Calculated properties

rVV10 run on 2H-MoTe2 [P63/mmc], +2.4% uniaxial strain along [1-100] (remark: without LO-TO splitting) finished: highest-frequency Γ mode without LO–TO splitting = 271 cm-1; vs experiment: unstrained MoTe2 (P63/mmc): highest zone-centre phonon = 290 cm⁻¹ (micro-Raman)